Calculated properties

With r2SCAN meta-GGA, we obtain for LiMgPdSn-type CoFeGeMn a site magnetic moment (max.) of 2.97 μB, a magnetization of 1.03 T, an abs((N_↑ − N_↓)/(N_↑ + N_↓)) at EF of 81 % and an energy change from FM to the most stable non-FM ordering of 16 meV per magnetic atom. When it is measured, the saturation moment per atom is 1.05 μB (polycrystal, 3 K, vibrating sample magnetometry).
Calculations on B₂Cl₂ScTi (No. 156) (wavelength: 633, thickness: 10) with GGA-PBEsol yield a chroma C* of 4, an integrated solar absorptance A_sol of an optically flat surface of 60 %, a luminous transmittance in daylight (10 nm film) of 41 %, a bandwidth of hyperbolic dispersion of 0.26 eV and a ΔR between polarizations at 633 nm of 2 points.
With r2SCAN meta-GGA, we obtain for MnFeSi (P-3m1) a formation energy of -0.26 eV per atom.
With r2SCAN+rVV10, we obtain for AsBr₂Hg₂Rb (No. 115) an average volume per atom of 33.0 Å^3/atom.
Calculations on BiF₆NaRb₂ (No. 225) with HSE06 hybrid DFT yield a formation energy of -2.69 eV per atom.
With r2SCAN meta-GGA, we obtain for BaH2SI2 (Pnma) an average volume per atom of 29.2 Å^3/atom.
With r2SCAN+rVV10, we obtain for OSiYb₃ (No. 62) a formation energy of -1.69 eV per atom.
Calculations on B₂CsO₆Ta (No. 38) with r2SCAN, of the electrons alone, at long wavelengths yield a real part of the refractive index of 1.804 and a linear birefringence of 0.046.